| Formula | Symmetry | Case | Method | Remark | Volume per atom [Å3/atom] | experiment |
|---|---|---|---|---|---|---|
| CsHSe | No. 11 | - | DFT (PBEsol) | - | 32.5 | - |
| ScBiSe3 | P21/m | - | HSE06 hybrid DFT | - | 28.7 | - |
| Ta2AlWN2 | P21/m | - | SevenNet-0 (machine-learned potential) | - | 12.3 | - |
| Mg5Zn3 | Cmmm | - | optPBE-vdW | - | 19.3 | - |
| D019 Ir₃Mo | - | - | MACE-MPA-0 (machine-learned potential) | - | 14.5 | volume = 14.29 Å³/atom (diffraction) |
| TeSe | No. 216 | - | r2SCAN-L | - | 38.2 | - |
| La₂Ba₂O₅ | No. 123 | - | DFT (PBEsol) | - | 20.0 | - |
| BiSe2 | C2/m | -0.75% biaxial strain in the (001) plane | rev-vdW-DF2 | - | 27.5 | - |
| Pb₂STe | No. 65 | - | r2SCAN meta-GGA | - | 30.6 | - |
| WMn4 | I4/m | - | r2SCAN meta-GGA | - | 12.2 | - |
| C₁₄H₈AuSb₆O₂ | No. 2 | under 3 GPa pressure | HSE06+D3(BJ) | - | 12.6 | - |
| B₈P₆SbAs | No. 38 | - | PET-OMAD-S (machine-learned potential) | - | 12.4 | - |
| Ta₃As₄ | No. 139 | - | r2SCAN meta-GGA | - | 17.0 | - |
| Fe₄UC₄ | No. 87 | - | r2SCAN meta-GGA | doubtful | 10.3 | - |
| LaCuF6 | R-3m | - | r2SCAN meta-GGA | - | 11.9 | - |
| TiAsS4 | P2/m | - | r2SCAN+D3(BJ) | - | 19.8 | - |
| GaRh | No. 198 | -2% isotropic strain within the (001) plane | PET-MAD-S 1.6 (machine-learned potential) | - | 13.8 | unstrained GaRh (Pm-3m): volume = 13.55 Å³/atom (diffraction) |
| Ni₄Ta₃ | No. 139 | -1.6% isotropic strain within the (110) plane | SevenNet-l3i5 (machine-learned potential) | - | 13.6 | - |
| Bi₂PbS₄ | No. 166 | - | DFT-LDA | - | 24.8 | Bi2PbS4 (Pnma): volume = 25.19 Å³/atom (diffraction) |
| CuLiCl₃ | No. 36 | - | rev-vdW-DF2 | - | 20.0 | - |
| La3LuBiSb3 | Amm2 | +1.5% biaxial strain in the (001) plane | DFT (PBEsol) | - | 32.9 | - |
| Al₄NAs₃ | No. 25 | - | BEEF-vdW | - | 19.6 | - |
| Na2SnCl4I2 | I4/mmm | - | PBEsol+D3(BJ) | - | 28.3 | - |
| Sn₂V | No. 181 | - | MACE-MPA-0 (machine-learned potential) | - | 19.9 | Sn2V (Fddd): volume = 20.24 Å³/atom (diffraction) |